Calculated properties

Formula & Symmetry & Case & Method & Volume per atom [Å3/atom] & experiment \\
\hline
Sr2CaUO6 & P2_1/c, no. 14 & - & r²SCAN & 15 & - \\
copper(II) metavanadate & Cmmm, no. 65 & - & r²SCAN & 23 & - \\
K2LiNi3O8 & R-3m, no. 166 & - & r²SCAN & 12 & - \\
Cd13Sb10 & P-1, no. 2 & - & r2SCAN+rVV10 & 28 & - \\
Sr2FeO4 & Cmce, no. 64 & - & r2SCAN+U+rVV10 & 13 & - \\
SrEuAs2 & P63/mmc & - & r²SCAN & 30 & - \\
Li2Sr4Mg6N7 & P-3m1, no. 164 & - & r2SCAN+rVV10 & 15 & - \\
MoGeSi & Pnma, no. 62 & - & r²SCAN & 15 & - \\
Gd2ZnIn & Fm-3m & - & GGA-PBE & 26 & - \\
GdLuMn2I & P6_3mc, no. 186 & - & r2SCAN+rVV10 & 24 & - \\
CaNiSn & P4/nmm, no. 129 & - & r²SCAN & 22 & - \\
α-calcium dihydride & - & - & r2SCAN+rVV10 & 12 & volume 11.98 Å³/atom (diffraction) \\
YSiTe3 & P21/c & - & r2SCAN+rVV10 & 30 & - \\
SiB6O11 & C2, no. 5 & - & r²SCAN & 23 & - \\
KHgIn & Pnma, no. 62 & - & r²SCAN & 31 & - \\
Sr4HgSn2 & R-3m, no. 166 & - & GGA-PBE & 38 & - \\
HgFe2TaO6 & P-1 & - & r2SCAN+U & 17 & - \\
CaZn2N2 & P-3m1, no. 164 & - & r2SCAN+rVV10 & 12 & - \\
ReO2 & Fm-3m & no spin & GGA-PBE & 10 & ReO2 (Pbcn): volume 10.41 Å³/atom (diffraction) \\
V3As4O15 & P1, no. 1 & - & r2SCAN+U & 14 & - \\
MnFe4F15 & C2, no. 5 & - & r2SCAN+U & 13 & - \\
Ba2CoWO6 & Fm-3m, no. 225 & - & HSE & 13 & volume 13.33 Å³/atom (diffraction) \\
LiBaTeF & P4/nmm, no. 129 & - & HSE & 25 & - \\
LiAc2TaO6 & P2_1/c, no. 14 & - & r²SCAN & 13 & - \\